First-principles data

With hybrid DFT (HSE06), we obtain for Cu2HgSiSe4 [I-42m] an atomic volume of 22.8 Å³/atom. Calculations on SeS [P1] with rVV10 (remark: doubtful: it relaxed to a cell whose proportions differ from the given one's by over 8%) yield an atomic volume of 25.3 Å³/atom. With DFT (PBEsol), we obtain for mercury telluride (HgTe) [F-43m] an atomic volume of 34.5 Å³/atom. Measurements on HgTe (F-43m) find a volume of 33.70 Å³/atom (diffraction). Calculations on Ca3SiO [Imma] (ε_[010] = -3.6%, uniaxial) with hybrid DFT (HSE06) yield an atomic volume of 20.4 Å³/atom. Experimentally, unstrained Ca3SiO (Pnma) has a volume of 20.98 Å³/atom (diffraction). Calculations on Hf2NbCN2 [I4mm] with PET-OMat-S (machine-learned potential) yield an atomic volume of 11.7 Å³/atom. Calculations on vacancy-ordered double perovskite Rb2SnCl6 [Fm-3m] with r2SCAN+D3(BJ) yield an atomic volume of 28.2 Å³/atom. As measured, it has a volume of 28.94 Å³/atom (diffraction). Calculations on NaHSe [P21/m] with DFT (r2SCAN) yield an atomic volume of 19.3 Å³/atom. Calculations on Ba2GaNbO6 [Fm-3m] (+3% biaxial strain parallel to (111)) with r2SCAN+D3(BJ)-ATM yield an atomic volume of 13.6 Å³/atom. Calculations on Ga2NSb [Pmc21] with hybrid DFT (HSE06) yield an atomic volume of 18.7 Å³/atom. With r2SCAN+D3(BJ), we obtain for tetradymite (Bi2Te2S) [R-3m] an atomic volume of 31.8 Å³/atom. As measured, Bi2Te2S (R-3m) has a volume of 32.29 Å³/atom (diffraction). Calculations on α-silver aluminate with DFT (LDA) yield an atomic volume of 10.6 Å³/atom. Measurements on AgAlO2 (P63/mmc) find a volume of 11.09 Å³/atom (diffraction). Calculations on Ca2HgGe [I4/mmm] with MS-B86bl yield an atomic volume of 26.2 Å³/atom. Calculations on HfZr2S2Se4 [P3m1] (at 6 gigapascals) with rVV10 yield an atomic volume of 22.2 Å³/atom. Calculations on Mg3Y6Cu2Ni [Cmmm] (-0.5% biaxial strain parallel to (010)) with DFT (r2SCAN) yield an atomic volume of 24.0 Å³/atom. Calculations on Al7P2As3Sb2 [R3m] (+1.5% biaxial strain parallel to (10-10)) with DFT (PBEsol) yield an atomic volume of 24.3 Å³/atom. With DFT (PBEsol), we obtain for Ta3MoAu2 [Amm2] an atomic volume of 16.9 Å³/atom.